At the PET-OMat-S+D3(BJ) (machine-learned potential) level, W4SSe6Te (Cm, #8) (biaxially strained by -1.5% in the (100) plane) shows a cell volume per atom of 19.9 Å³ per atom.

According to GGA-PBEsol, Hg3SeTe2 (P3m1) (-3.6% uniaxial strain along [0001]) has a cell volume per atom of 32.2 Å³ per atom.

At the MACE-MPA-0 (machine-learned potential) level, wurtzite CdSe (P63mc) shows a cell volume per atom of 30.3 Å³ per atom. Experiment gives it a volume of 28.05 Å³/atom (diffraction).

At the GGA-PBEsol level, 2H-CuAlO2 (P63/mmc, #194) (P = 4 GPa) shows a cell volume per atom of 9.7 Å³ per atom. In experiments on CuAlO2 (P63/mmc) at ambient pressure, the volume is 9.99 Å³/atom (diffraction).

According to SevenNet-0 (machine-learned potential), zinc-blende NbN (F-43m, #216) has a cell volume per atom of 13.7 Å³ per atom. In the lab, NbN (Fm-3m) shows a volume of 10.50 Å³/atom (diffraction).

At the LDA level, gallium aluminum oxide (GaAlO3) (Cm, #8) shows a cell volume per atom of 9.8 Å³ per atom.

According to GGA-PBE, In8N5P3 (P3m1, #156) (biaxially strained by +1.5% in the (0001) plane) has a cell volume per atom of 19.8 Å³ per atom.

At the GFN1-xTB (tight binding) level, InB6As7 (Fmm2) shows a cell volume per atom of 17.6 Å³ per atom.

At the r²SCAN level, zirconium titanium carbide (ZrTiC2) (R-3m, #166) shows a cell volume per atom of 11.6 Å³ per atom.

According to SevenNet-l3i5+D3(BJ) (machine-learned potential), magnesium tin oxide (MgSnO2) (Imma, #74) has a cell volume per atom of 16.7 Å³ per atom.

At the GGA-PBE level, copper indium oxide (CuInO2) (R3m, #160) shows a cell volume per atom of 14.3 Å³ per atom. Measurements on CuInO2 (R-3m) find a volume of 13.60 Å³/atom (diffraction).

At the GGA-PBEsol level, hexagonal NbB2 (uniaxial [1-100] strain of +1.5%) shows a cell volume per atom of 9.2 Å³ per atom.